Formula; Symmetry; System; Functional; Remark; Result; lab value
MgBaAsBr; P4/nmm; -; LDA; without LO-TO splitting; highest optical phonon frequency at Γ 274 1/cm; -
ZnMgLi2H6; R3; pressurized to 12 GPa; r²SCAN+D4; -; "average high-frequency dielectric constant 4.579; mean long-wavelength refractive index 2.140; Δn (n_e − n_o) 0.027"; -
Sc3In2YO6; C2/m; -; MACE-MPA-0 (machine-learned potential); -; "polycrystalline shear wave velocity 2.904 km/s; θ_D from elastic constants 380.8 K"; -
Hg4MgSe4Te; I-4m2; -; r2SCAN; without LO-TO splitting; highest optical phonon frequency at Γ 276 1/cm; -
MoTi3Si2; P4/mmm; -; PBEsol; doubtful: differences from other cells or methods may come from unequal k-meshes, smearings or other settings; room-temperature resistivity 70.7 micro-ohm cm; -
HfGeSe; P4/nmm; -; PET-OMAD-S (machine-learned potential); -; "Voigt–Reuss–Hill shear modulus 68.18 GPa; VRH Young's modulus 170.4 GPa; elastic constant C11 184.0 GPa; elastic constant C12 89.07 GPa; elastic constant C13 70.46 GPa; elastic constant C33 193.1 GPa"; -
manganese thiochromite; P-1; -; PBEsol+SOC; -; "largest local magnetic moment (spin contribution) 3.738 Bohr magnetons; largest orbital moment magnitude on any atom 0.021 Bohr magnetons"; MnCr2S4 (Fd-3m): ordered moment = 4.7 μB (for Mn, at 4.2 K, by neutron diffraction)
Rb2HCl; P4/mmm; -; G0W0+BSE; -; "lowest direct exciton binding energy 1.193 eV; E_opt (first bright exciton) 4.855 eV; refractive index n at 589 nm with electron-hole interaction 1.662"; -
CdPtSc; I4mm; -; TM; -; volume per atom 18.2 Å³ per atom; -
Zn3LiPt2Zr3; P-62m; with the lattice vectors of Zr3Pt2PdZn3; HSE06; -; D(E) averaged from about 0.2 eV below to about 0.2 eV above E_F 0.431 states/eV per atom; -
HgZn5S5Se; P3m1; -; r2SCAN; -; m_e* 0.18 m0; -
MgMnC2O6; R-3; -; r2SCAN; -; E_f -2.00 eV per atom; -